Computed values

When the (101) surface of Hf4CuZn (P4/mcc) (3.9 Å film) is calculated with DFT-PBEsol, the N(E) within ~0.2 eV of EF is 1.395 states/eV per atom. We ran DFT (LDA) on GeSiO4 (010) (Cmmm) (6.1 Å slab) and found that its ionisation energy is 8.23 eV. When Sr2IrZn (R3m) is calculated with hybrid DFT (HSE06) (remark: doubtful: it includes the strain energy of another functional's geometry), the formation energy from the elements is -0.30 eV per atom. We ran PET-OMat-S (machine-learned potential) on SrYAuSe3 (P21/m) and found that its formation energy from the elements is -1.49 eV per atom. Experimentally, ZrAs (P63/mmc) has a volume of 20.16 Å³/atom (diffraction). We ran DFT (r2SCAN) on rock-salt ZrAs and found that its cell volume per atom is 20.4 Å³ per atom. When Rb2LiAs (Cmcm) is calculated with PET-MAD-S 1.6+D3(BJ) (machine-learned potential), the Voigt–Reuss–Hill shear modulus is 6.28 GPa, the VRH-averaged elastic modulus E is 16.80 GPa, the Poisson's ratio (Voigt–Reuss–Hill average) is 0.338, the vL (polycrystal) is 2.837 km s⁻¹, the transverse wave speed cT in a polycrystalline solid is 1.402 km s⁻¹ and the elastic-constant Debye temperature TD is 146.3 K. When Sc2TiO5 (001) (Cmcm) (10.0 Å slab) is calculated with HSE12s, the computed Eg^dir is 5.869 eV. We ran PET-OMAD-S (machine-learned potential) on Sc4TiN5 (I4/mmm) and found that its Voigt–Reuss–Hill shear modulus is 174.0 GPa, its VRH-averaged elastic modulus E is 410.2 GPa, its C11 is 442.3 GPa, its C12 is 106.5 GPa, its C13 is 92.06 GPa and its C33 is 450.5 GPa. When undoped Mo3Se4 (Chevrel phase, R-3) is measured, the band gap is 0 eV (a metal, no gap). We ran DFT (r2SCAN) on I substituting for Se (3-fold site) in Mo3Se4 (R-3) (1 in 16) and found that its computed widest band gap in the vicinity of the Fermi level is 1.338 eV and its computed gap between the highest occupied and lowest unoccupied levels is 0.000 eV. When the (10-10) surface of Pt3Sn (P63/mmc) (9.8 Å film) is calculated with DFT (r2SCAN), the N(E) within ~0.2 eV of EF is 0.769 states/eV per atom. We ran DFT (r2SCAN) on Vac(N)^{0} in Zr3N (R-3c) (supercell size: 32 atoms) and found that its N(E) within ~0.4 eV of EF is 0.753 states/eV per atom. When a neutral N vacancy (next to 6 Ta) in Ta2WCN2 (P3m1) (24-atom cell) is calculated with HISS, the N(E) within ~0.4 eV of EF is 0.197 states/eV per atom.